| formula | symmetry | case | method | remark | result | lab value |
|---|---|---|---|---|---|---|
| La2W2O9 | P-1 | - | r²SCAN | - | formation energy of a surface O vacancy 5.05 eV | - |
| AlSi4C4N | Cmc21 | anion: C | r²SCAN | - | hydrolysis energy (forming CH4) -2.37 eV per H₂O | - |
| tantalum niobium oxide TaNbO5 | Cm | - | r2SCAN+rVV10 | - | B0 194 GPa | - |
| rubidium aluminum titanium oxide RbAlTi3O8 | Cm | neutral O monovacancy (V_O), O-rich conditions | r²SCAN | - | E_form 5.09 eV | - |
| rubidium chromium oxide RbCr3O5 | P21/m | - | r²SCAN | - | largest atom-resolved magnetic moment 2.39 μB; μ0M 0.00 T; energy change from FM to the most stable non-FM ordering -66 meV per magnetic atom | - |
| sodium zirconium nitride NaZr2N3 | I4/mmm | neutral N monovacancy (V_N), N-rich conditions | r²SCAN | - | E_form 3.48 eV | - |
| thorium diselenide | P-3m1 | - | r2SCAN+rVV10 | - | crystal density 6.49 g/cm3; energy relative to the most stable decomposition products 140 meV/atom; cohesive energy 5.81 eV/atom | ThSe2 (orthorhombic, Pnma): density 8.5 g/cm³ (298 K) |
| CaY2Te4 | Pnma | - | HSE06 | - | computed Eg (direct) 2.14 eV | - |
| nickel indium vanadium oxide NiIn3V4O16 | P-1 | element: O | r2SCAN+U | - | formation energy of a surface O vacancy -0.92 eV | - |
| MgZnSi2N4 | Pc | (210) surface | r²SCAN | - | γ_surf 2.30 J/m2 | - |
| Nb-Fe-Ni-Ga compound NbFe2Ni8Ga5 | P4/mmm | - | r²SCAN | - | B0 184 GPa | - |
| magnesium zirconium nitride MgZr2N3 | Pnma | (101) surface | r²SCAN | - | γ_surf 1.65 J/m2 | - |
| Ba2TeSe | R-3m | - | r2SCAN+rVV10 | - | magnetization M 0.00 μB/atom | - |
| CsBa6TiRu4O18 | P3m1 | - | r2SCAN+rVV10 | - | volume per atom 14.9 Å3/atom | - |
| In | P-6m2 | - | r2SCAN+rVV10, for its lowest face | - | E_surf 0.22 J/m2; WF 4.01 eV | In (I4/mmm): work function 4.12 eV |
| AsTe5 | Cmmm | (150) surface | r2SCAN+rVV10 | - | WF 4.72 eV | - |
| rubidium sodium cerium fluoride Rb2NaCeF6 | Fm-3m | - | r2SCAN+U | the magnetic order is undecided | largest atom-resolved magnetic moment 0.93 μB; μ0M 0.06 T; energy change from FM to the most stable non-FM ordering 0.0 meV per magnetic atom | - |
| Ti-Mo-Ru compound Ti3Mo2Ru2 | R-3m | (01-15) surface | r²SCAN | - | WF 3.75 eV | - |
| rutile hafnia | P42/mnm | - | r²SCAN | - | mean surface energy of the equilibrium morphology 1.48 J/m2; relative area of the most exposed facet family in the Wulff construction 42 %; particle flatness (Wulff model) 1; elongation ratio of the Wulff shape 1.28; Wadell sphericity of the Wulff polyhedron 0.92; energy of formation for a particle 5 nanometres in size -3.611 eV/atom | - |
| Cd16Ge16AsN31 | P1 | - | r2SCANh | - | computed band-gap energy (incl. SOC) 1.51 eV; crystal density 6.77 g/cm3; energy relative to the most stable decomposition products 34 meV/atom | - |
| Co2RuO6 | R-3 | - | r2SCAN+rVV10 | - | volume per atom 10.2 Å3/atom | - |
| potassium scandium sulfide K4Sc14S21 | Cm | - | r²SCAN | - | computed energy gap 0.00 eV | - |
| LiGdHg30Se8S24 | P1 | - | r2SCAN+rVV10 | the magnetic order is undecided | largest atom-resolved magnetic moment 6.96 μB; μ0M 0.05 T; energy change from FM to the most stable non-FM ordering 0.0 meV per magnetic atom | - |
| indium gallium oxide InGa3O6 | R3m | - | HSE06+D3 | - | ΔEf -1.88 eV/atom | - |
| LiCu2PS4 | I-42m | - | HSE06 | - | ΔEf -0.63 eV/atom | - |
| Sn2GeO6 | P42/mnm | gap: HSE06, wavelength: 589, thickness: 500 | r2SCAN with independent particles and HSE06's gap, at long wavelengths | - | static refractive index in the independent-particle approximation 1.94; zero-frequency birefringence at the independent-particle level 0.077 | - |
| Na4Al3HSi3O12 | P-43n | (110) surface | r²SCAN | - | ionization potential (IP) 4.67 eV | - |
| tin iridium telluride SnIrTe | P21/c | neutral Sn monovacancy (V_Sn) | r2SCAN+rVV10 | - | net moment change per monovacancy (ΔM_vac) 0.04 μB | - |
| Heusler Co2HfSn | Fm-3m | - | r²SCAN | - | ΔEf -0.39 eV/atom | - |
| Mg3ZnSc8Se16 | R3m | - | r2SCAN+rVV10 | - | volume per atom 24.4 Å3/atom | - |
| cerium hafnium nitride CeHf2N4 | Pnma | - | r²SCAN | - | B0 201 GPa | - |
| B2TeF6 | P31 | - | r2SCAN+rVV10 | - | volume per atom 16.8 Å3/atom | - |